Calculations on the Ca3Ta2O8(02-1) surface in P-1 with DFT-r2SCAN yield an adsorption energy of whole H2 in r2SCAN of -0.10 eV.
Calculations on Ca3TeO6 in R-3 with DFT-HSE06 yield a computed least direct gap of 5.26 eV.
Calculations on nickel nitrate (Ni(NO3)2) in P-1 with DFT-PBEsol yield a computed band gap of 1.17 eV.
With r2SCAN+rVV10, we obtain for YAl3I12 in R3c a shear modulus of 9 GPa and a Young's modulus of 22 GPa.
Calculations on Y3Si2 in P63mc with DFT-r2SCAN yield a shear modulus of 51 GPa and a Young's modulus of 124 GPa.
Calculations on the RbLuO2(0001) surface in R-3m with DFT-r2SCAN yield a surface energy of 0.63 J/m².
With DFT-r2SCAN, we obtain for KNa3B3C21 in Cm a bulk modulus of 125 GPa.
Calculations on CaCu2O2 in I4_1/amd with DFT-r2SCAN yield a density of 5.07 g/cm³, an energy above competing phases of 71 meV/atom and a cohesive energy of 4.65 eV/atom.
Calculations on NiIn3V4O16 in P-1 with r2SCAN+U yield a formation energy of -2.08 eV per atom.
With DFT-r2SCAN, we obtain for Co2Pt2N in I4/mmm a largest atomic moment of 1.73 μB, a magnetisation of 0.77 T, a size of the spin polarisation at Fermi level of 34 % and a lead of parallel spins over the best other order of 13 meV per magnetic atom.
Calculations on the Sr3Ga2SnGe3O14(10-11) surface in P321 with DFT-r2SCAN yield a surface energy of 1.18 J/m².
With r2SCAN+rVV10, we obtain for K2PtO2 in I4/mmm a density of 4.98 g/cm³, an energy above competing phases of 52 meV/atom and a cohesive energy of 3.92 eV/atom.
With DFT-r2SCAN, we obtain for Ba2MgTeO6 in P-3m1 an elongation of the equilibrium shape of 1.08, a flatness of the equilibrium shape of 1, a share of the equilibrium shape on its main form of face of 39 %, a mean surface energy of the equilibrium shape of 1.11 J/m², a formation energy of a 5 nm particle of -2.390 eV per atom and a sphericity of the equilibrium shape of 0.94.
With r2SCAN+U+rVV10, we obtain for Cu3O4 in C2/c a volume of 10.6 Å³ per atom.
Calculations on Nb2B3Sb in Cmmm with DFT-r2SCAN yield a density of 6.68 g/cm³, an energy above competing phases of 91 meV/atom, a cohesive energy of 6.26 eV/atom and a states at Fermi level of 0.24 per eV per atom.
With DFT-HSE06, we obtain for beta-strontium orthosilicate in P2_1/c a computed least direct gap of 6.35 eV, a density of 4.51 g/cm³ and an energy above competing phases of -51 meV/atom. When Sr2SiO4 (phase not stated) is measured, the density is 4.5 g/cm³.
With DFT-PBEsol, we obtain for Mn2InN in P63/mmc a density of 8.30 g/cm³, an energy above competing phases of 120 meV/atom and a states at Fermi level of 0.02 per eV per atom.
With r2SCAN+U, we obtain for Al3VO6 in R3 a volume of 8.9 Å³ per atom.
With DFT-r2SCAN, we obtain for BeGaAlO4 in Imma a shear modulus of 144 GPa and a Young's modulus of 355 GPa.
Calculations on sodium arsenide (Na3As) in P6_3cm with DFT-HSE06 yield a volume of 24.9 Å³ per atom. As measured, Na3As (P63/mmc) has a volume of 25.17 Å³/atom (diffraction).
With r2SCAN+rVV10, we obtain for Sc3HfC3 in I4_132 a density of 5.63 g/cm³, an energy above competing phases of 27 meV/atom, a cohesive energy of 6.82 eV/atom and a states at Fermi level of 0.06 per eV per atom.
With DFT-r2SCAN, we obtain for HfTiSiS2 in P4/nmm a volume of 16.6 Å³ per atom.
Calculations on NaSn2As2 in R-3m with r2SCAN+rVV10 yield a magnetic moment of 0.00 μB per atom.
Calculations on RbCuGaSb2O8 in P4_2/m with DFT-r2SCAN yield a magnetic moment of 0.00 μB per atom.
With DFT-r2SCAN, we obtain for the (201) surface of Sc4Te3Se in Cmmm a work function of 3.05 eV.
With vdW-DF3-opt2, we obtain for ordered PbSnSe1.8S0.2 in P4/m a volume of 28.0 Å³ per atom.
With r2SCAN+D4, we obtain for Bi6MoO9Cl6 in C2/m a formation energy of -1.56 eV per atom.
With DD-r2SCANH with spin-orbit coupling, we obtain for BaPbHf2O6 in R3 a computed band gap of 5.28 eV.
With DD-RSH-CAM with spin-orbit coupling, we obtain for MgAl4As4Te in Pca2_1 a computed band gap of 2.39 eV.
With DFT-PBEsol, we obtain for MnCo in P4/mmm a shear modulus of 166 GPa and a Young's modulus of 402 GPa.
With r2SCAN+U, we obtain for LiFeGeO4 in Pnma a volume of 10.5 Å³ per atom.
With DFT-r2SCAN, we obtain for the (10-12) surface of Ti3N2S in P63/mmc a surface energy of 1.40 J/m².